Zr$_{4}$SnS$_{10}$ [C2/m, no. 12]; GFN1-xTB (tight binding) (remark: doubtful: it relaxed to a cell whose proportions differ from the given one's by over 8%); volume 20.7 Å3/atom
CsY5S8 [C2/m], -3.6% biaxial strain in the (001) plane; PBEsol; volume 25.3 Å3/atom
Y$_{3}$Lu$_{3}$Al$_{2}$N [Fmm2, no. 42]; PBEsol; volume 22.7 Å3/atom
La$_{2}$Cu$_{2}$Au$_{3}$ [C2/m, no. 12], P = 3 GPa; LDA; volume 19.0 Å3/atom
Nb$_{7}$C$_{2}$N$_{5}$ [Immm, no. 71], (010) biaxial strain, ε = -2%; PBEsol; volume 10.3 Å3/atom
La$_{2}$Rh$_{3}$Zn [R$\bar{3}$m, no. 166]; PET-MAD-S 1.6 (machine-learned potential); volume 18.9 Å3/atom
GdRhGa [P$\bar{6}$2m, no. 189]; r2SCAN; volume 19.2 Å3/atom
MgGeO$_{3}$ ilmenite, uniaxial [1$\bar{1}$00] strain of -1%; r2SCAN; volume 9.6 Å3/atom; vs experimental value: unstrained MgGeO3 (R-3): volume = 9.67 Å³/atom (diffraction)
Na$_{2}$CdSiSeS$_{3}$ [Cmm2, no. 35]; PET-OMat-S (machine-learned potential); volume 22.4 Å3/atom
TaV$_{4}$W$_{5}$ [P4/mmm, no. 123]; PET-MAD-S 1.6 (machine-learned potential); volume 15.1 Å3/atom
Ga$_{7}$N$_{3}$As$_{3}$Sb [Imm2, no. 44], uniaxial [100] strain of +1%; r2SCAN; volume 18.1 Å3/atom
epsilon-Ti$_{2}$N [P4$_{2}$/mnm, no. 136], uniaxial [001] strain of -3%; r2SCAN+D3(BJ); volume 11.9 Å3/atom; vs experimental value: unstrained Ti2N (P42/mnm): volume = 12.37 Å³/atom (diffraction)
CaMgC$_{2}$N$_{4}$ [R$\bar{3}$m, no. 166]; mBEEF; volume 12.9 Å3/atom
Ti$_{4}$CuAl [P4/mmm, no. 123]; PBEsol; volume 15.6 Å3/atom
SrZn$_{2}$Sn$_{2}$ [P2$_{1}$/m, no. 11]; PBEsol; volume 23.7 Å3/atom
Zn3SnHg2S6 [P1], -2.4% uniaxial strain along [100]; PBEsol; volume 22.8 Å3/atom